Computed values

Calculations on ordered Al$_{0.5}$Ga$_{0.5}$N in No. 156 (periodic 2/2 multilayer) with PET-MAD-S 1.6 (machine-learned potential) yield a shear modulus (Hill average) of 117.5 GPa, a Young's modulus (Hill average) of 292.9 GPa, a Poisson's ratio (Hill average) of 0.247, a Vickers hardness (empirical estimate) of 17.74 GPa, a longitudinal speed of sound in a polycrystal of 8.577 km/s and a transverse speed of sound in a polycrystal of 4.973 km/s.
Calculations on beryllium aluminum telluride (BeAl$_{2}$Te$_{4}$) in No. 82 with PET-OMat-S+D3(BJ) (machine-learned potential) yield a shear modulus (Hill average) of 26.04 GPa, a Young's modulus (Hill average) of 64.16 GPa, an elastic constant C11 of 63.57 GPa, an elastic constant C12 of 31.39 GPa, an elastic constant C13 of 27.95 GPa and an elastic constant C33 of 58.17 GPa.
With SevenNet-0 (machine-learned potential), we obtain for Ir2Co3Ni3 in Pmm2 (1 + 1 superlattice) a shear modulus (Hill average) of 60.86 GPa, a Young's modulus (Hill average) of 165.0 GPa, a Poisson's ratio (Hill average) of 0.355, a longitudinal speed of sound in a polycrystal of 4.576 km/s, a transverse speed of sound in a polycrystal of 2.168 km/s and an elastic Debye temperature of 318.8 K.
Calculations on zirconium tantalum nickel silicide (ZrTa$_{2}$NiSi$_{4}$) in No. 6 with SevenNet-0 (machine-learned potential) yield a shear modulus (Hill average) of 46.19 GPa, a Young's modulus (Hill average) of 125.3 GPa, a highest zone-centre vibration of the computed cell of 427.0 cm⁻¹, a Poisson's ratio (Hill average) of 0.356, a longitudinal speed of sound in a polycrystal of 5.027 km/s and a transverse speed of sound in a polycrystal of 2.374 km/s.
With hybrid DFT (HSE06), we obtain for wurtzite aluminum nitride in No. 186 a shear modulus (Hill average) of 132.1 GPa, a Young's modulus (Hill average) of 328.8 GPa, an elastic constant C11 of 411.0 GPa, an elastic constant C12 of 142.9 GPa, an elastic constant C13 of 109.5 GPa and an elastic constant C33 of 385.3 GPa. In the lab, it shows a shear modulus of 130 GPa (polycrystal, ultrasonic), a Young's modulus of 350 GPa (hexagonal, ceramic, approximate), a C11 of 410 GPa (wurtzite, 300 K), a C12 of 148.5 GPa (single crystal, ultrasonic pulse-echo), a C13 of 99 GPa (wurtzite, 298 K) and a C33 of 395 GPa (wurtzite).
Calculations on intermetallic Cr$_{3}$Sn in No. 194 with PET-OMat-S (machine-learned potential) yield a shear modulus (Hill average) of 58.79 GPa, a Young's modulus (Hill average) of 155.8 GPa, an elastic constant C11 of 218.5 GPa, an elastic constant C12 of 125.2 GPa, an elastic constant C13 of 93.02 GPa and an elastic constant C33 of 274.8 GPa.
Calculations on cerium tin oxide (CeSnO$_{4}$) in No. 166 (periodic 2/2 multilayer) with hybrid DFT (HSE06) yield a shear modulus (Hill average) of 67.75 GPa, a Young's modulus (Hill average) of 183.7 GPa, a Poisson's ratio (Hill average) of 0.356, a longitudinal speed of sound in a polycrystal of 6.370 km/s, a transverse speed of sound in a polycrystal of 3.013 km/s and an elastic Debye temperature of 441.2 K.
Calculations on ordered Mg$_{0.5}$Hg$_{0.5}$S in No. 122 with PET-OMat-S (machine-learned potential) yield a shear modulus (Hill average) of 17.90 GPa, a Young's modulus (Hill average) of 48.22 GPa, an elastic constant C11 of 65.08 GPa, an elastic constant C12 of 45.60 GPa, an elastic constant C13 of 45.75 GPa and an elastic constant C33 of 68.13 GPa.
Calculations on intermetallic Ti$_{4}$Cu$_{3}$Ni$_{3}$ in No. 67 (periodic 2/2 multilayer) with EAM (force field) (remark: doubtful: it relaxed to a cell whose proportions differ from the given one's by over 8%) yield a shear modulus (Hill average) of 35.29 GPa, a Young's modulus (Hill average) of 96.36 GPa, a Poisson's ratio (Hill average) of 0.365, a longitudinal speed of sound in a polycrystal of 4.987 km/s, a transverse speed of sound in a polycrystal of 2.297 km/s and an elastic Debye temperature of 320.8 K.
Calculations on magnesium zinc carbide (MgZnC) in No. 166 (periodic 4/4 multilayer) with SevenNet-l3i5 (machine-learned potential) yield a shear modulus (Hill average) of 74.92 GPa, a Young's modulus (Hill average) of 185.4 GPa, a Poisson's ratio (Hill average) of 0.237, a longitudinal speed of sound in a polycrystal of 6.830 km/s, a transverse speed of sound in a polycrystal of 4.008 km/s and an elastic Debye temperature of 576.7 K.
With PET-OMat-S (machine-learned potential), we obtain for intermetallic SrCaPd$_{2}$Ga in No. 3 (periodic 2/2 multilayer) a shear modulus (Hill average) of 21.01 GPa, a Young's modulus (Hill average) of 55.57 GPa, a Poisson's ratio (Hill average) of 0.322, a longitudinal speed of sound in a polycrystal of 3.719 km/s, a transverse speed of sound in a polycrystal of 1.905 km/s and an elastic Debye temperature of 221.7 K.
Calculations on cobalt vanadium sulfide (CoVS$_{3}$) in No. 11 with MACE-MPA-0 (machine-learned potential) yield a shear modulus (Hill average) of 42.82 GPa, a Young's modulus (Hill average) of 105.7 GPa, a Poisson's ratio (Hill average) of 0.235, a longitudinal speed of sound in a polycrystal of 5.277 km/s, a transverse speed of sound in a polycrystal of 3.107 km/s and an elastic Debye temperature of 411.8 K.
With SevenNet-0 (machine-learned potential), we obtain for ordered Ba$_{0.5}$Sr$_{0.5}$Cu$_{3}$Si in No. 115 (periodic 1/1 multilayer) a shear modulus (Hill average) of 24.40 GPa, a Young's modulus (Hill average) of 64.59 GPa, a highest zone-centre vibration of the computed cell of 311.9 cm⁻¹, a Poisson's ratio (Hill average) of 0.324, a longitudinal speed of sound in a polycrystal of 3.974 km/s and a transverse speed of sound in a polycrystal of 2.030 km/s.
Calculations on intermetallic MnFeCoGa in No. 119 (periodic 3/3 multilayer) with PET-OMat-S (machine-learned potential) yield a shear modulus (Hill average) of 79.99 GPa, a Young's modulus (Hill average) of 203.4 GPa, a Poisson's ratio (Hill average) of 0.272, a longitudinal speed of sound in a polycrystal of 5.487 km/s, a transverse speed of sound in a polycrystal of 3.072 km/s and an elastic Debye temperature of 448.1 K.
Calculations on AgAuNiRhMg$_{4}$ in No. 156 (periodic 3/3 multilayer) with PET-OMat-S (machine-learned potential) yield a shear modulus (Hill average) of 23.15 GPa, a Young's modulus (Hill average) of 63.65 GPa, a Poisson's ratio (Hill average) of 0.375, a longitudinal speed of sound in a polycrystal of 4.021 km/s, a transverse speed of sound in a polycrystal of 1.799 km/s and an elastic Debye temperature of 238.0 K.
With PET-OMat-S (machine-learned potential), we obtain for hafnium titanium germanide (HfTiGe) in No. 125 (periodic 2/2 multilayer) a shear modulus (Hill average) of 81.39 GPa, a Young's modulus (Hill average) of 201.3 GPa, a Poisson's ratio (Hill average) of 0.237, a longitudinal speed of sound in a polycrystal of 5.067 km/s, a transverse speed of sound in a polycrystal of 2.976 km/s and an elastic Debye temperature of 374.7 K.
With Stillinger-Weber (force field), we obtain for ordered Hg$_{0.5}$Cd$_{0.5}$S$_{0.5}$Te$_{0.25}$Se$_{0.25}$ in No. 160 (periodic 1/1 multilayer) a shear modulus (Hill average) of 23.50 GPa, a Young's modulus (Hill average) of 61.55 GPa, an elastic constant C11 of 85.72 GPa, an elastic constant C12 of 37.77 GPa, an elastic constant C13 of 35.98 GPa and an elastic constant C33 of 93.83 GPa.
Calculations on WMoBC$_{2}$ in No. 44 (periodic 1/1 multilayer) with PET-MAD-S 1.6 (machine-learned potential) yield a shear modulus (Hill average) of 133.1 GPa, a Young's modulus (Hill average) of 350.4 GPa, a highest zone-centre vibration of the computed cell of 800.9 cm⁻¹, a Poisson's ratio (Hill average) of 0.316, a longitudinal speed of sound in a polycrystal of 6.612 km/s and a transverse speed of sound in a polycrystal of 3.427 km/s.
With PET-MAD-S 1.6 (machine-learned potential), we obtain for TiZnGa in P63/mmc a shear modulus (Hill average) of 63.85 GPa, a Young's modulus (Hill average) of 158.2 GPa, an elastic constant C11 of 199.2 GPa, an elastic constant C12 of 60.77 GPa, an elastic constant C13 of 66.99 GPa and an elastic constant C33 of 134.2 GPa.
Calculations on barium silver antimonide (BaAgSb) in No. 194 with DFT (PBEsol) yield a shear modulus (Hill average) of 28.66 GPa, a Young's modulus (Hill average) of 71.08 GPa, an elastic constant C11 of 105.2 GPa, an elastic constant C12 of 36.59 GPa, an elastic constant C13 of 25.13 GPa and an elastic constant C33 of 53.19 GPa.
With MACE-MPA-0 (machine-learned potential), we obtain for intermetallic SrCaAg in No. 63 a shear modulus (Hill average) of 10.99 GPa, a Young's modulus (Hill average) of 27.88 GPa, a Poisson's ratio (Hill average) of 0.269, a longitudinal speed of sound in a polycrystal of 3.058 km/s, a transverse speed of sound in a polycrystal of 1.719 km/s and an elastic Debye temperature of 174.0 K.
Calculations on nickel digermanide (NiGe$_{2}$) in No. 58 with SevenNet-0 (machine-learned potential) yield a shear modulus (Hill average) of 22.09 GPa, a Young's modulus (Hill average) of 62.25 GPa, a highest zone-centre vibration of the computed cell of 260.5 cm⁻¹, a Poisson's ratio (Hill average) of 0.409, a longitudinal speed of sound in a polycrystal of 4.509 km/s and a transverse speed of sound in a polycrystal of 1.771 km/s.
Calculations on ordered ZnS$_{0.5}$Se$_{0.25}$Te$_{0.25}$ in No. 82 with Stillinger-Weber (force field) yield a shear modulus (Hill average) of 34.96 GPa, a Young's modulus (Hill average) of 91.80 GPa, an elastic constant C11 of 117.4 GPa, an elastic constant C12 of 63.44 GPa, an elastic constant C13 of 64.17 GPa and an elastic constant C33 of 117.6 GPa.
Calculations on ScTiCuAl3 in P3m1 (1 + 1 superlattice) with MACE-MPA-0 (machine-learned potential) yield a shear modulus (Hill average) of 64.86 GPa, a Young's modulus (Hill average) of 156.0 GPa, an elastic constant C11 of 200.9 GPa, an elastic constant C12 of 53.52 GPa, an elastic constant C13 of 46.53 GPa and an elastic constant C33 of 118.8 GPa.